| crystal | space group | system | method | remark | result | observed |
|---|---|---|---|---|---|---|
| Y2Al3BN6 | No. 8 | - | DFT-PBEsol | - | atomic volume 11.6 A^3/atom | - |
| WTe2 (tungsten telluride) | - | nanosheet, +4% uniaxial strain in its plane, at right angles to a shortest lattice vector | MS2 | - | electron work function 4.51 eV | - |
| GaAlO3 | No. 8 | +2% biaxial strain in the (001) plane | PBE+D3(BJ) | - | computed VBM–CBM gap 3.01 eV | GaAlO3 (alloy, R-3c): band gap = 6.45 eV (film, XPS energy-loss onset) |
| CoAgZn2 | P4/mmm | +1% biaxial strain in the (001) plane, other dimensions held | PET-MAD-S 1.6 (machine-learned potential) | - | strain energy 2.120 meV atom⁻¹; half-trace of the in-plane stress tensor (compression negative) 2.470 GPa | - |
| CuLaO2 | No. 166 | - | SevenNet-0+D3(BJ) (machine-learned potential) | doubtful: it relaxed to a cell whose proportions differ from the given one's by over 8% | lowest zone-center optical phonon frequency (negative if imaginary) -77.01 1/cm | - |
| NiSi3P4 | No. 121 | +1.5% uniaxial strain along [110] | DFT (LDA) | - | strain energy 1.913 meV atom⁻¹; uniaxial stress (tension positive) 2.420 GPa | - |
| ε-Ti2N | P42/mnm | -1.5% uniaxial strain along [100] | DFT-PBE | - | c-axis length 3.037 Å; calculated density 4.922 g/cm3; avg. NN distance rNN 2.076 Å; minimum distance from Ti to its nearest neighbors 2.076 Å; longest Ti–neighbour distance in the first coordination sphere 2.078 Å; mean transverse normal strain 0.510 % | unstrained Ti2N (P42/mnm): a = 4.945, c = 3.034 Å (database), density = 4.91 g/cm³ (X-ray density) |
| α-beryllium chloride | - | +1% biaxial strain in the (100) plane | r²SCAN+D3(BJ) | - | lattice strain Δd/d0 of the (100) planes -0.687 % | - |
| HfTa2Ge6 | No. 21 | - | DFT (r2SCAN) | - | longest Hf–neighbour distance in the first coordination sphere 2.937 Å | - |
| β-NaS | P63/mmc | at 6 GPa | optB88-vdW | - | computed minimum direct energy gap 1.222 eV | - |
| ordered Cd0.5Zn0.5S | No. 156 | on the lattice of CdZnSe2 | MACE-MPA-0 (machine-learned potential) | - | lowest zone-center optical phonon frequency (negative if imaginary) 54.60 1/cm | - |
| Cu3Au-type Ni3Mn | - | - | AM05 | - | net magnetization 1.13 μB/atom | saturation moment per atom = 1.1 μB (Cu3Au type, 0 K, ordered state) |